Computed values

| crystal | symmetry | system | functional | remark | result | observed |
|---|---|---|---|---|---|---|
| InScTe3 | Cm | - | PBE+D3(BJ) | - | volume 29.8 Å³ per atom | - |
| (001)-oriented beta-tin silicon surface | #141 | film thickness 9.8 Å | SCC-DFTB (tight binding) | - | calculated band gap 0.00 eV | bulk Si (Fd-3m): band gap 1.1 eV (bulk) |
| (0001)-oriented α-quartz germania surface | - | film thickness 7.7 Å | DFT (PBE) | - | electron affinity 5.60 eV | - |
| CoNiTi2O6 | #146 | - | PW91 | not the ground state | largest spin moment on one atom 2.495 μB | - |
| TaMoN | #129 | F_N center, 1/8 substitution | DFT (LDA) | doubtful: it includes the strain energy of another functional's geometry | substitution energy 1.94 eV | - |
| (0001)-oriented phenacite-type germanium nitride surface | - | film thickness 4.6 Å | HSE06@PBE | - | calculated band gap 1.44 eV | - |
| MoReS4 | #8 | isolated sheet, 1-layer-thick film | PBE+D3(BJ) | - | cleavage energy 0.58 J/m² | - |
| galena (lead(II) sulfide) | - | - | hybrid DFT (HSE06) | - | calculated widest gap near the Fermi level 0.886 eV; calculated gap between filled and empty levels 0.886 eV | band gap 0.41 eV (cubic, 298 K) |
| SnPtS4 | #10 | S_Pt^{×} center, -2.25% biaxial strain in the (001) plane ({10-10} of the parent hexagonal lattice), 24-atom supercell, relative to the pure elements | PBE+D3(BJ) | - | formation energy 2.10 eV | - |
| CsKHCl | #99 | S_Cl center, 1/8 substitution | DFT (PBEsol) | doubtful: the moment doesn't fit the electron count, so bands are partly filled on this k-mesh | net spin moment of the cell 0.540 μB; largest spin moment on one atom 0.115 μB | - |
| MnCoSb4 | P2/m | - | DFT (PBEsol) | - | magnetic moment 0.31 μB per atom | - |
| hexagonal sodium bismuthide | #194 | Bi_i^{×} center, 24-atom supercell, Bi-rich conditions | vdW-DF-cx | doubtful: it includes the strain energy of another functional's geometry | formation energy 0.95 eV | - |
| BiSbS3 | #12 | isolated sheet, 1-layer-thick film | r²SCAN+D3(BJ) | - | electron effective mass 0.17 electron masses | - |
| (001)-oriented Ti2VN3 surface | #139 | film thickness 12.5 Å | DFT (PBEsol) | - | density of states within about 0.2 eV of the Fermi level 0.525 states/eV per atom | - |
| ThGa | #62 | - | DFT (r2SCAN) | - | lattice constant a 16.43 Å; lattice constant b 4.126 Å; lattice constant c 6.071 Å | a = 16.346, b = 4.136, c = 6.053 Å (diffraction, on the paper's own axes) |
| Ti3W3Al2C4 | #164 | Fe_Al center, x_Fe = 25% | DFT (PBE) | - | lattice constant a 3.023 Å; lattice constant c 18.56 Å; mean distance from the doped site to its 12 nearest neighbours 2.834 Å; change in volume per atom -1.229 % | - |
| SrCoO2 | #152 | - | DFT (LDA) | - | magnetic moment 0.74 μB per atom | - |
| PtNi2Al3 | Cmmm | (100) surface, 6.2 Å film | rev-vdW-DF2 | - | work function 5.03 eV | - |
| (110)-oriented ScInN2 surface | #123 | film thickness 9.1 Å | LAK | - | electron affinity 3.28 eV | - |
| CdZnCl4 | #12 | - | PBE+D3(BJ) | - | electron effective mass 0.37 electron masses | - |
| (10-10)-oriented wurtzite zinc oxide surface | #186 | film thickness 11.2 Å | DFT (PBEsol) | - | surface energy 1.01 J/m² | - |
| (110)-oriented GeSiO4 surface | #109 | film thickness 8.6 Å | DFT (PBEsol) | - | electron affinity 5.42 eV | - |
| SnGeSe2 | #11 | isolated sheet, thickness of 2 layers | PBE0@PBE | - | electron affinity 3.59 eV | - |
| Al4SiO8 | #12 | - | DFT (PBEsol) | - | shortest distance between two atoms 1.733 Å | - |
| (010)-oriented LiMg2Sn surface | #8 | film thickness 8.3 Å | DFT (PBE) | - | density of states within about 0.2 eV of the Fermi level 0.219 states/eV per atom | - |
| CoNi2SiGe5 | #44 | - | DFT (PBE) | - | volume 15.2 Å³ per atom | - |
| thortveitite-type In2Ge2O7 | C2/m | - | MACE-MPA-0 (machine-learned potential) | - | formation energy -1.79 eV per atom | - |
| (11-20)-oriented CoNiCu surface | #156 | film thickness 6.2 Å | RPBE | doubtful: it includes the strain energy of another functional's geometry | surface energy 2.12 J/m² | - |
| GeSb2Te4 (GST124) | #160 | Sn_Sb center (site 2 of 2), 1/8 substitution | r²SCAN+rVV10 | - | substitution energy -0.37 eV | - |
| Y2TaNbO8 | #5 | P_O center (site 1 of 4), 1/16 substitution | HSE06@PBE | - | calculated widest gap near the Fermi level 1.766 eV; calculated gap between filled and empty levels 1.444 eV; net spin moment of the cell 1 μB; largest spin moment on one atom 0.268 μB | - |
| wurtzite cadmium sulphide | - | P_S center, 1/18 substitution | DFT (PBEsol) | - | lattice constant a 4.125 Å; lattice constant c 6.736 Å; mean distance from the doped site to its 4 nearest neighbours 2.483 Å; change in volume per atom 0.006 % | - |
| In2GaAsSb2 | Imm2 | - | DFT (PBEsol) | - | volume 30.3 Å³ per atom | - |